Computed values

Task: estimate the revPBE result for CuCdSe2O6 (space group P2_1/c, no. 14) (remark: it relaxed far from the starting structure).
Answer: spin magnetic moment μS on the copper atom 0.59 μB

Task: estimate the HSE06+D3 result for CuBa2TeO6 (space group C2/m, no. 12).
Answer: spin magnetic moment μS on the copper atom 0.74 μB

Task: estimate the LAK result for Cu3MgO6H6Cl2 (space group P-3m1, no. 164).
Answer: spin magnetic moment μS on the copper atom 0.73 μB

Q: What does RPBE give for dolerophanite (Cu2O5S)?
A: The spin magnetic moment μS on the copper atom is 0.53 μB.
Experimentally, it has an ordered moment of 0.86 μB (monoclinic dolerophanite, for Cu, 1.5 K, neutron powder diffraction).